orthorhombic Ru4IrNi3 in Fmm2, orthorhombic; GGA-PBE; calculated band gap 0.00 eV
tetragonal Ba2TaIrO6 in P4/mmm, tetragonal, (001)-plane biaxial strain: +4.5%; CHGNet 0.3.0 (machine-learned potential); volume 14.9 Å³ per atom
TaWS4, sheet; GGA-PBE (remark: without LO-TO splitting); highest zone-center phonon 388 cm⁻¹
monoclinic MoAs2 in C2/m, monoclinic; PET-OMat-S (machine-learned potential); volume 17.2 Å³ per atom; vs observed: MoAs2 (C2): volume = 16.77 Å³/atom (diffraction)
orthorhombic ordered Si0.5Sn0.5 in Pmma, orthorhombic; DFT-LDA (remark: doubtful: the k-mesh, or the interpolation on it, may be too coarse); density of states within about 0.2 eV of the Fermi level 0.376 states/eV per atom; mean Fermi velocity 10.25 10⁵ m/s
trigonal Mg2CdZn3S6 in P3m1, trigonal; GGA-PBEsol; density 3.582 g/cm³; mean distance to the nearest neighbour 2.366 Å; lattice constant a 3.905 Å; lattice constant c 19.29 Å; mean distance from the S site to its 4 nearest neighbours 2.400 Å
Al5P4As in I-4; GFN1-xTB (tight binding); volume 21.4 Å³ per atom
orthorhombic Zr3Ru2FeAs3 in Ima2, orthorhombic; GGA-PBE; volume 16.4 Å³ per atom
Al2PAs in P-4m2, on the lattice of Ga2PAs; DFT-LDA (remark: doubtful); electron effective mass 0.32 electron masses
SiGe in P3m1; PET-MAD-S 1.6 (machine-learned potential); volume 21.4 Å³ per atom
Fe7Pt in Cmmm; GGA-PBE; density of states within about 0.2 eV of the Fermi level 0.617 states/eV per atom; spin polarisation near the Fermi level -15.91 %; largest spin moment on one atom 2.632 μB
orthorhombic AlTaO4 in Cmmm, orthorhombic; GGA-PBEsol; lowest optical phonon at the zone centre (negative if imaginary) 107.8 cm⁻¹
LaAl2GaO6 in R3; HSE; calculated band gap 5.72 eV
orthorhombic YTaO4 in Cmc2_1, orthorhombic, 10 GPa; r²SCAN; lattice constant a 3.827 Å; lattice constant b 14.35 Å; lattice constant c 5.317 Å; density 7.593 g/cm³; mean distance to the nearest neighbour 1.976 Å; mean distance from the Y site to its 7 nearest neighbours 2.359 Å; vs observed: YTaO4 (phase not stated) at ambient pressure: density = 7.5 g/cm³ (Nb-activated phosphor)
eta-AuSn4 in Ccce, orthorhombic, (010) plane strained biaxially by +1.6%, remaining dimensions unchanged; PET-OMAD-S (machine-learned potential); energy relative to the unstrained cell 4.971 meV/atom; mean in-plane stress, positive in tension 1.916 GPa
monoclinic NaLiMn2O4 in P2, monoclinic; HSEsol; largest spin moment on one atom 3.709 μB
rock salt InAs in Fm-3m, cubic, uniaxial strain ∥ [110]: +0.8%; GFN1-xTB (tight binding); volume 19.5 Å³ per atom; vs observed: unstrained InAs (F-43m): volume = 27.79 Å³/atom (diffraction)
monoclinic Ir2Al9 in P2_1/c, monoclinic; r2SCAN+rVV10; density of states within about 0.4 eV of the Fermi level 0.208 states/eV per atom
monoclinic Au7Cu3 in C2, monoclinic, (100)-plane biaxial strain: +1.5%; PBE+D3(BJ) (remark: doubtful: the k-mesh, or the interpolation on it, may be too coarse); density of states within about 0.2 eV of the Fermi level 0.338 states/eV per atom
Sr3Hf2ZrO9 in P4/mmm, -3% biaxial strain in the (001) plane; HSE06@PBE; calculated band gap 5.38 eV
orthorhombic Au4In3Sn in Pmm2, orthorhombic; WC (remark: doubtful: the k-mesh, or the interpolation on it, may be too coarse); density of states within about 0.2 eV of the Fermi level 0.317 states/eV per atom
hexagonal BaTiS3 in P6_3/mmc, hexagonal, uniaxial strain ∥ [1-100]: -0.5%; SevenNet-0+D3(BJ) (machine-learned potential); volume 22.3 Å³ per atom; vs observed: unstrained BaTiS3 (P63/mmc): volume = 22.92 Å³/atom (diffraction)
trigonal Cu2GaAlO4 in P-3m1, trigonal; MACE-MPA-0 (machine-learned potential); lowest optical phonon at the zone centre (negative if imaginary) 62.42 cm⁻¹
ordered CdS0.5Se0.5, two-dimensional structure; SCAN (remark: doubtful); electron affinity 4.43 eV
trigonal SrAlSiH in P3m1, trigonal; WC (remark: doubtful: it includes the strain energy of another functional's geometry); formation energy -0.48 eV per atom
cubic EuPd2 in Fd-3m, cubic; r2SCAN+rVV10; calculated band gap 0.00 eV
rhombohedral K4CdP2 in R-3m, rhombohedral; HSE06@PBE; calculated smallest direct gap 1.773 eV
CuSe in P42/mmc; r²SCAN (remark: doubtful: it includes the strain energy of another functional's geometry); formation energy -0.13 eV per atom; vs observed: CuSe (P63/mmc): formation enthalpy = -39.5 kJ/mol (298 K)
tetragonal BaSrTa2O6 in P4/mmm, tetragonal; GGA-PBEsol; volume 13.3 Å³ per atom
BiInS3, two-dimensional structure; GGA-PBE; electron affinity 4.75 eV
orthorhombic RhIr3O8 in Cmmm, orthorhombic, (001)-plane biaxial strain: -1%; MACE-MPA-0 (machine-learned potential); energy relative to the unstrained cell 2.574 meV/atom; mean in-plane stress, positive in tension -3.809 GPa
rhombohedral ordered In0.75Al0.25N in R-3m, rhombohedral; MACE-MPA-0 (machine-learned potential); formation energy -0.03 eV per atom